{"formula": "russellite Bi2WO6", "xc": "BLYP", "ΔH_f [eV per atom]": -1.8, "measured": "formation enthalpy = -1441 kJ/mol, or -1.659 eV/atom (oxide-melt solution calorimetry)"}
{"formula": "orthorhombic Cr3B4", "sg": "Immm", "xc": "r2SCAN0", "Cr spin moment [μ_B]": 2.69}
{"formula": "tetragonal U3Si", "xc": "r2SCAN", "unit-cell edge length a [angstrom]": 5.979, "cell parameter along the c axis [angstrom]": 8.536, "measured": "a = 6.03, c = 8.7 Å (SiU3 type)"}
{"formula": "fcc Ag", "xc": "vdW-DF-cx", "shear modulus of a randomly oriented polycrystal [GPa]": 34.5, "isotropic modulus of elasticity E [GPa]": 94.3, "isotropic Poisson's ratio": 0.365, "elastic constant C11 [GPa]": 140, "elastic constant C12 [GPa]": 104, "elastic constant C13 [GPa]": 104, "measured": "shear modulus = 29 GPa (polycrystal, cast block, average over directions, torsion), Young's modulus = 81 GPa, Poisson's ratio = 0.37 (fcc), C11 = 124 GPa (fcc, 298 K), C12 = 90.7 GPa (fcc, single crystal, 298 K)"}
{"formula": "double hexagonal close-packed La", "xc": "HSEsol", "unit-cell edge length a [angstrom]": 3.741, "cell parameter along the c axis [angstrom]": 12.051, "measured": "a = 3.774, c = 12.17 Å (four-layer hexagonal close-packed cell)"}
{"formula": "TiAl3-type TaPd3", "xc": "r2SCAN", "ΔH_f [eV per atom]": -0.5, "measured": "formation enthalpy = -0.3742 eV/atom (direct synthesis calorimetry at 1473 K)"}
{"formula": "rhombohedral NaLuS2", "sg": "R-3m", "xc": "B3LYP", "ΔH_f [eV per atom]": -2.1}
{"formula": "Cs2Hg3I8", "sg": "Cm", "case": "on the r2SCAN+rVV10 structure", "xc": "DD-r2SCANH with spin-orbit coupling", "computed direct gap E_g^dir [eV]": 3.11}
{"formula": "orthorhombic BaAg2SnS4", "sg": "I222", "xc": "BLYP", "unit-cell edge length a [angstrom]": 6.978, "lattice parameter b [angstrom]": 7.722, "cell parameter along the c axis [angstrom]": 8.482, "measured": "a = 6.854, b = 7.127, c = 8.117 Å (diffraction, on the paper's own axes)"}
{"formula": "Cd4As2Br3", "sg": "Pa-3", "xc": "AM05", "mean atomic volume [A^3/atom]": 29, "measured": "volume = 27.95 Å³/atom (150 K, diffraction)"}
{"formula": "3R-AgInO2", "xc": "r2SCAN", "unit-cell edge length a [angstrom]": 3.284, "cell parameter along the c axis [angstrom]": 18.951, "measured": "a = 3.276, c = 18.875 Å (3-layer polytype, powder X-ray diffraction)"}
{"formula": "hexagonal GaS", "xc": "LDA", "unit-cell edge length a [angstrom]": 3.536, "cell parameter along the c axis [angstrom]": 15.238, "measured": "a = 3.585 Å (GaS type)"}
{"formula": "CaFe4Sb12", "sg": "Im-3", "xc": "r2SCAN+rVV10", "Fe spin moment [μ_B]": 1.38}
{"formula": "ZnTe", "sg": "F-43m", "xc": "LDA", "optical dielectric constant": 9.15, "measured": "electronic permittivity = 7.28 (300 K)"}
{"formula": "hexagonal CeNi2Al3", "sg": "P6/mmm", "xc": "B3LYP", "mean atomic volume [A^3/atom]": 17}
{"formula": "CsCl-type TlBr", "xc": "MACE-MPA-0 (a learned potential that was trained on PBE), at its own relaxed structure and not DFT's", "mean atomic volume [A^3/atom]": 34, "measured": "volume = 31.52 Å³/atom (diffraction)"}
{"formula": "tetragonal BaMn2Sb2", "sg": "I4/mmm", "xc": "r2SCAN+rVV10", "longitudinal sound velocity [km/s]": 3.50, "transverse elastic wave velocity [km/s]": 1.95, "Debye temperature T_D [K]": 212, "measured": "Debye temperature = 207 K (tetragonal ThCr2Si2-type, calorimetric, PPMS calorimetry)"}
{"formula": "orthorhombic GeSe", "xc": "LAK", "computed bandgap [eV]": 1.4, "measured": "band gap = 1.0 eV (single crystal, optical absorption)"}
{"formula": "sillenite-type Bi12TiO20", "xc": "r2SCAN0", "ΔH_f [eV per atom]": -1.4}
{"formula": "orthorhombic IrGe", "sg": "Pnma", "xc": "optB86b-vdW", "unit-cell edge length a [angstrom]": 5.579, "lattice parameter b [angstrom]": 3.601, "cell parameter along the c axis [angstrom]": 6.276, "measured": "a = 5.605, b = 3.484, c = 6.296 Å (orthorhombic MnP-type, Pnma setting, single crystal X-ray diffraction, on the paper's own axes)"}
{"formula": "red bronze KMo3O9", "sg": "C2/m", "xc": "r2SCAN", "ΔH_f [eV per atom]": -2.2}
{"formula": "pyrophanite (MnTiO3)", "xc": "r2SCAN+rVV10", "mean atomic volume [A^3/atom]": 11, "measured": "volume = 10.89 Å³/atom (diffraction)"}
{"formula": "rhombohedral K2Mg(CO3)2", "sg": "R-3m", "xc": "BEEF-vdW", "mean atomic volume [A^3/atom]": 13}
{"formula": "tetragonal TlInSe2", "sg": "I4/mcm", "xc": "optB86b-vdW", "elastic constant C33 [GPa]": 76.5, "elastic constant C44 [GPa]": 13.3, "elastic constant C66 [GPa]": 12.3, "measured": "C33 = 83.54 GPa (single crystal, ultrasonic pulse-echo overlap), C44 = 11.88 GPa (single crystal, ultrasonic pulse-echo overlap), C66 = 11.24 GPa (single crystal, ultrasonic pulse-echo overlap)"}
{"formula": "zinc-blende InAs", "xc": "MS2", "shear modulus of a randomly oriented polycrystal [GPa]": 27.4, "isotropic modulus of elasticity E [GPa]": 70.6, "isotropic Poisson's ratio": 0.290, "elastic constant C11 [GPa]": 79.4, "elastic constant C12 [GPa]": 44.2, "elastic constant C13 [GPa]": 44.2, "measured": "shear modulus = 30.5 GPa (isotropic average), Young's modulus = 74 GPa, Poisson's ratio = 0.3, C11 = 83.29 GPa (single crystal, 293 K), C12 = 45.3 GPa (cubic, 298 K)"}
{"formula": "SrFe2As2", "sg": "I4/mmm", "xc": "PBE+U", "frequency of the highest optical mode at Γ with LO–TO splitting [cm-1]": 244}
{"formula": "farringtonite (Mg3(PO4)2)", "xc": "r2SCAN+D4", "ΔH_f [eV per atom]": -2.9, "measured": "formation enthalpy = -3780 kJ/mol (powder, 298 K, tabulated thermochemical value)"}
{"formula": "Mn4Nb2O9", "sg": "P-3c1", "xc": "HSE06", "computed bandgap [eV]": 3.6}
{"formula": "ThS", "sg": "Fm-3m", "xc": "r2SCAN-L", "ΔH_f [eV per atom]": -2.0, "measured": "formation enthalpy = -395.4 kJ/mol, or -2.049 eV/atom (298.15 K)"}
{"formula": "AlB2-type YB2", "sg": "P6/mmm", "xc": "vdW-DF-cx", "mean atomic volume [A^3/atom]": 12, "measured": "volume = 12.12 Å³/atom (diffraction)"}
{"formula": "rock-salt SrS", "sg": "Fm-3m", "xc": "HSEsol", "unit-cell edge length a [angstrom]": 5.977, "measured": "a = 6.02 Å"}
{"formula": "stephanite (Ag5SbS4)", "xc": "PBE+D3", "mean atomic volume [A^3/atom]": 20, "measured": "volume = 20.87 Å³/atom (diffraction)"}